Simulation summary

Crystal, Symmetry, System, Theory, Remark, Result, expt.
Mo2V2S7Se, #1, -, r2SCAN meta-GGA, -, electronic density of states near the Fermi level (within about 0.4 eV) 0.514 states/eV per atom, -
Ti3Fe2Pd, P4/mmm, "(110) surface, 8.1 Å film", r2SCAN+rVV10, -, workfunction 4.43 eV, -
TaSn2SSe5, #156, "neutral S-on-Se antisite (S_Se) (site 2 of 5), 36 atoms per supercell, pure elements as reference", r2SCAN+rVV10, -, E_f -0.29 eV, -
BaLa2Se3, #164, "neutral La-on-Ba antisite (La_Ba), 24-atom supercell", HSE06 hybrid DFT, -, electronic density of states near the Fermi level (within about 0.4 eV) 0.418 states/eV per atom, -
Pt5NiCu4, P4/mmm, "(110) surface, 3.8 Å film", HSE06 hybrid DFT, -, theoretical energy band gap 0.00 eV, -
La8AgCu2, C2/m, "(110) surface, 9.9 Å film", r2SCAN meta-GGA, -, workfunction 2.64 eV, -
Y2OBr2, -, sheet, r2SCAN+D3(BJ)-ATM, -, ionisation energy 4.33 eV, -
CoAsO4(110), #74, 4.0 Å slab, HSE06 hybrid DFT, -, electron affinity (EA) 5.15 eV, -
M-YTaO4, #15, "Sc at the Ta position (Sc_Ta), site fraction 1/4", HSE06 hybrid DFT, -, theoretical largest gap near EF 3.736 eV; theoretical HOMO-LUMO gap 1.823 eV; total magnetization of the cell 2 μ_B; maximum atom-resolved spin moment 0.742 μ_B, undoped YTaO4 (C2/c): band gap = 5.0 eV (transmittance)
beta-CuCNS, #160, "Nb at the Cu position (Nb_Cu), site fraction 1/8", SCAN0, doubtful, theoretical largest gap near EF 2.142 eV, "CuCNS (β, R3m): optical gap = 3.6 eV (p-type, absorption edge at 345 nm, diffuse reflectance)"
SrHgGeSe4, #40, -, MS0, -, theoretical largest gap near EF 1.524 eV; theoretical HOMO-LUMO gap 1.524 eV, band gap = 2.42 eV (powder)
AuAgIn, #107, "Mg at the In position (Mg_In), Mg doping level: 20%", WC, -, electronic density of states near the Fermi level (within about 0.4 eV) 0.290 states/eV per atom, -